According to RPA@r²SCAN, Ru2CoAl3 (P4/mmm) has an energy of formation of -0.6 eV/atom. According to DFT-LDA, Ga₂NP (R3m, rhombohedral) (+3% (0001) biaxial strain) has an energy relative to the unstrained cell of 18.84 meV/atom and a mean in-plane stress, positive in tension of 6.225 GPa. According to evGW@r²SCAN, β-cristobalite-type GeO₂ (I-42d, tetragonal) has a calculated band gap of 7.9 eV. Measurements on GeO2 (amorphous) find an optical gap of 5.6 eV (absorption edge, fused glass). According to r2SCAN meta-GGA, MgSbS₂Br (C2/m, monoclinic) has a lowest optical phonon at the zone centre (negative if imaginary) of 44.34 cm⁻¹. At the r2SCAN meta-GGA level, TlAgSe (P4/nmm, tetragonal) shows a lowest optical phonon at the zone centre (negative if imaginary) of 30.76 cm⁻¹. At the r2SCAN meta-GGA level, LaSeO₃F (P-1, triclinic) shows a lattice constant a of 4.693 Å, a lattice constant b of 6.800 Å, a lattice constant c of 7.403 Å, a density of 4.047 g/cm³, a mean distance to the nearest neighbour of 1.911 Å and a mean distance from Se to its 3 nearest neighbours of 1.704 Å. At the r²SCAN+SOC level, FeB (Cmcm) (-1.2% biaxial strain in the (001) plane) shows a density of states within about 0.2 eV of the Fermi level of 0.481 states/eV per atom, a largest spin moment on one atom of 1.975 μB and a largest orbital moment on one atom, in size of 0.022 μB. Experimentally, unstrained FeB (Pnma) has an ordered moment of 1.1 μB (for Fe, 4 K, magnetisation). At the MACE-MPA-0 (machine-learned potential) level, MgPb₃O₄ (P-43m, cubic) (remark: without LO-TO splitting) shows a top optical phonon of 394 cm-1. According to PET-OMAD-S (machine-learned potential), Ti3Al (I4/mmm) (remark: without LO-TO splitting) has a top optical phonon of 325 cm-1. According to r2SCAN meta-GGA, ordered Ge₂.₅Si₀.₅N₄ (F-43m, cubic) has an energy of formation of -0.2 eV/atom. At the r2SCAN meta-GGA level, ZrSi₂ (I4/mmm, tetragonal) shows a resistivity times mean free path, ρλ (in the basal plane) of 7.493 10⁻¹⁶ Ω m², a resistivity times mean free path, ρλ (along c) of 8.194 10⁻¹⁶ Ω m² and an energy relative to the Cmcm structure of 319.3 meV/atom. At the HSE06 hybrid DFT level, Ca₃BeN₂O (P4/mmm, tetragonal) (lattice fixed to that of Sr₃BeN₂O) shows a calculated smallest direct gap of 1.761 eV. At the r2SCAN meta-GGA level, MoO3 (Cc) (remark: without LO-TO splitting) shows a top optical phonon of 1027 cm-1. As measured, MoO3 (Pnma) has a highest zone-centre phonon of 996 cm⁻¹ (298 K, b_u Mo-O1 stretch, infrared spectroscopy). At the HSE06 hybrid DFT level, CaTi₂N₃ (Immm, orthorhombic) (remark: without LO-TO splitting) shows a top optical phonon of 682 cm-1. At the DFT (PBEsol) level, ordered ZnTe₀.₅Se₀.₅ (Cm, monoclinic) (+1.6% (001) biaxial strain) shows an energy relative to the unstrained cell of 1.580 meV/atom and a mean in-plane stress, positive in tension of 0.526 GPa. At the rSCAN level, CaYSe₂ (P4/mmm, tetragonal) shows a density of states within about 0.2 eV of the Fermi level of 0.297 states/eV per atom and a mean Fermi velocity of 7.909 10⁵ m/s. At the HSE06 hybrid DFT level, Sr₃PbS₄ (P4/mmm, tetragonal) shows a calculated band gap of 2.0 eV. At the r²SCAN+SOC level, AgGaSSe (I2₁2₁2₁, orthorhombic) shows a volume of 23 Å³/atom. According to PET-OMAD-S (machine-learned potential), SrGeNb₂O₈ (C2/m, monoclinic) (-3% (001) biaxial strain) has a lowest optical phonon at the zone centre (negative if imaginary) of 45.23 cm⁻¹. According to SevenNet-0 (machine-learned potential), HfZr₂Pd (P4/mmm, tetragonal) has a lowest optical phonon at the zone centre (negative if imaginary) of 27.88 cm⁻¹. At the evGW@r²SCAN level, ordered ScBr₀.₅Cl₂.₅ (P1, triclinic) shows a calculated band gap of 7.7 eV. At the r2SCAN meta-GGA level, BiAsO4 (I41/a) shows a lowest optical phonon at the zone centre (negative if imaginary) of 77.29 cm⁻¹, a mean electronic relative permittivity of 4.973, a long-wavelength refractive index (mean over directions) of 2.230 and a birefringence (extraordinary less ordinary index) of -0.036. Measurements on BiAsO4 (I41/a) find a refractive index of 2.2 (β, at 589 nm, only one index listed). At the HLE16 level, RbSrCaO₆I (R3, rhombohedral) (pressurized to 10 GPa) shows a mean electronic relative permittivity of 2.897, a long-wavelength refractive index (mean over directions) of 1.702 and a birefringence (extraordinary less ordinary index) of 0.005. At the r2SCAN meta-GGA level, CsRbK₂OI₂ (I4mm, tetragonal) shows a mean electron mass of 0.36 m_e.